DFT results

crystal	space group	system	functional	remark	result	experiment
tetragonal Al2BiLaO6	P4/mmm	-	DFT-r2SCAN	-	lattice parameter along the a axis 5.330 Å; lattice parameter c 3.774 Å; crystallographic density D_x 7.711 g/cm³; avg. NN distance r_NN 2.041 Å	-
monoclinic BiSbSeTe2	Cm	under biaxial strain of +2% in the (001) plane, other dimensions fixed	PBE+D3(BJ)	doubtful: the gap is so narrow that the bands may be inverted	hole effective mass m_h* harmonically averaged over directions 0.141 mₑ	-
double perovskite strontium magnesium tungstate	I4/m	under biaxial strain of -2% in the (001) plane	DFT-PBEsol	-	computed lowest direct band-gap energy E_dir 3.280 eV	unstrained Sr2MgWO6 (I4/m): optical gap 3.6 eV (onset of absorption, approximate)
tin disulfide	-	2D sheet, uniaxial strain ε_xx = -0.8%, x ∥ shortest lattice vector	PET-OMat-S (machine-learned potential)	-	E(ε) − E(0) 0.548 meV/atom; uniaxial stress (tension positive) -0.547 N/m	-
cubic Cu2NiPb	Fm-3m	-	optB88-vdW	-	computed electronic band gap 0.00 eV	-
tetragonal AuCl2Li	P4/mmm	-	DFT-PBEsol	-	E_f -0.61 eV atom⁻¹	-
monoclinic O4PbSn3	Cm	under an applied pressure of 1 GPa	rev-vdW-DF2	-	mean atomic volume 17.6 Å^3/atom	-
hexagonal HfMoN2	P-6m2	under biaxial strain of -0.8% in the (10-10) plane	DFT-PBEsol	-	computed electronic band gap 0.00 eV	-
rhombohedral AsClCuLa	R3m	-	DFT-PBE	-	E_f -0.89 eV atom⁻¹	-
tetragonal calcium fluoride	P42/mnm	under biaxial strain of +3.6% in the (001) plane	DFT-r2SCAN	-	mean atomic volume 16.7 Å^3/atom	unstrained CaF2 (Fm-3m): volume 13.58 Å³/atom (diffraction)
α-alane	-	under an applied pressure of 4.5 GPa	PW91	-	mean atomic volume 7.6 Å^3/atom	AlH3 (Pnnm) at ambient pressure: volume 9.52 Å³/atom (293 K, diffraction)
tetragonal As3GaIn2	I-4m2	under biaxial strain of -1.2% in the (001) plane	DFT-PBEsol	-	strain component in the direction normal to (001) 1.239 %	-
trigonal ordered W0.5Mo0.5Al5	P312	-	DFT-PBE	-	density of states within about 0.4 eV of the Fermi energy 0.193 states/eV per atom	-
tetragonal Au2Se4SnZn	I-42m	-	rev-vdW-DF2	doubtful: it includes the strain energy of another functional's geometry	E_f -0.15 eV atom⁻¹	-
orthorhombic O6Pb3Se	Cmcm	under an applied pressure of 6 GPa	r2SCAN+rVV10	-	conduction-band effective mass 0.44 mₑ	-
rhombohedral AlInO3	R3m	-	HSE06@PBE	-	computed electronic band gap 3.87 eV	-
tetragonal AuNaSe	P4/nmm	-	rev-vdW-DF2	-	computed electronic band gap 0.00 eV	-
trigonal ordered ZnS0.5Se0.5	P3m1	-	HSE06@PBE	-	computed electronic band gap 2.57 eV	-
ReS4V	-	2D sheet, uniaxial strain ε_xx = +1.5%, x ∥ shortest lattice vector	optB88-vdW	-	EA 4.66 eV	-
W3MoS8	P-6m2	+1% uniaxial strain along [1-100]	PBE+D3(BJ)	-	E(ε) − E(0) 1.248 meV/atom; σ (uniaxial, tension positive) 2.282 GPa	-
rhombohedral GeMg2O6Sn	R3	-	DFT (LDA)	-	hole effective mass m_h* harmonically averaged over directions 1.868 mₑ	-
tetragonal AsBaCaLuO6	P42/mmc	under biaxial strain of -1% in the (001) plane	DFT-PBE	-	computed lowest direct band-gap energy E_dir 3.237 eV	-
trigonal MoNb2S8W	P3m1	under biaxial strain of +2% in the (0001) plane	PBE+D3(BJ)	-	E(ε) − E(0) 10.84 meV/atom; avg. in-plane stress (+ = tension) 4.957 GPa	-
monoclinic ordered Hf0.625Zr0.375N	Cm	-3% uniaxial deformation along [010]	DFT-PBEsol	-	lattice parameter along the a axis 10.71 Å; unit-cell parameter b 3.097 Å; lattice parameter c 11.14 Å; crystallographic density D_x 11.68 g/cm³; avg. NN distance r_NN 2.228 Å; minimum distance from Zr to its nearest neighbors 2.253 Å	-
cubic HfNi5	F-43m	-	r2SCAN+rVV10	-	E_f -0.31 eV atom⁻¹	-
orthorhombic FeLiNiPt	Pmmm	-	DFT-r2SCAN	-	magnetic moment 1.03 μB/atom	-
trigonal Pb7Zr10	P-31m	-	SCAN	-	computed electronic band gap 0.00 eV	-
orthorhombic ordered Ga0.8Al0.2P	Imm2	-	DFT-PBE	-	computed electronic band gap 1.63 eV	-
cupric oxide	-	2D sheet	DFT-PBEsol	-	work function Φ 4.99 eV	-
trigonal HfN3TaTi	P-3m1	P-3m1 ordering, 33% unlike pairs	MACE-MPA-0 (machine-learned potential)	-	Voigt–Reuss–Hill shear modulus 108.7 GPa; Hill Young's modulus E_H 288.7 GPa; largest normal-mode wavenumber at the simulation cell's Brillouin-zone center 523.9 1/cm; relative energy E_rel (reference: P3m1 ordering) -0.290 meV/atom; Voigt-Reuss-Hill Poisson ratio ν_VRH 0.328; longitudinal wave speed c_L in a polycrystal 6.037 km/s	-
trigonal ordered MgS0.5Te0.5	P3m1	under biaxial strain of -2.4% in the (11-20) plane	PET-OMAD-S (machine-learned potential)	without LO-TO splitting	highest-frequency Γ mode without LO–TO splitting 349 1/cm	-
orthorhombic ordered Si3.5Ge1.5C2	Imm2	-	DFT-PBEsol	-	mean atomic volume 13.8 Å^3/atom	-